DFT results

the GeO$_4$Si (1 1 0) surface (space group I4$_1$md, No. 109) (film thickness 6.5 Å) was studied in hybrid DFT (HSE06), where its electron affinity χ equals 4.9 eV.
Experimentally, InNi2O6Sb (R3) has an ordered moment of 1.89 μB (trigonal corundum-related Ni3TeO6 type, for Ni, 1.7 K, neutron powder diffraction). Within DFT-PBEsol, InNi$_2$O$_6$Sb (space group R3, No. 146) is found to have a largest atomic spin magnetic moment of 1.379 Bohr magnetons.
Antimony substituting for selenium ($\mathrm{Sb_{Se}}$) (site 5 of 5) in SSe$_5$Sn$_2$Ti (space group P3m1, No. 156) (1 of 20 replaced) was studied in r²SCAN+rVV10 (remark: doubtful: it includes the strain energy of another functional's geometry), where its substitution energy E$_{sub}$ equals 1.9 eV.
Gold substituting for nickel ($\mathrm{Au_{Ni}}$) in Ni$_2$Th (space group Fd-3m, No. 227) (1 of 16 replaced) was studied in PET-OMat-S (machine-learned potential), where its substitution energy E$_{sub}$ equals 0.0 eV.
Ga substituting for Sn in TiSnSe4 (space group P2/m) (1 in 4) was studied in PBE+D3(BJ), where its substitution energy E$_{sub}$ equals 0.2 eV.
Within DFT-PBEsol, NiPdSi$_2$ (space group Pmn2$_1$, No. 31) is found to have a cell parameter a of 3.388 Å, a lattice parameter b of 5.370 Å, a length of lattice vector c of 5.828 Å, a volumetric mass density of 6.932 g/cm^3, an average nearest-neighbor distance ⟨d$_{NN}$⟩ of 2.333 Å and a minimum nearest-neighbour distance of 2.332 Å.
Within MACE-MPA-0 (machine-learned potential), the rhombohedral lanthanum gallium oxide (11-20) surface (film thickness 11.2 Å) is found to have a surface energy σ of 1.0 J/m^2.
A neutral nitrogen-on-carbon antisite ($\mathrm{N_{C}}$) in CNNb$_2$ (space group Imm2, No. 44) (32-site supercell, all Δμ = 0 relative to the elemental phases) was studied in PET-OMat-S (machine-learned potential), where its formation energy equals -2.0 eV.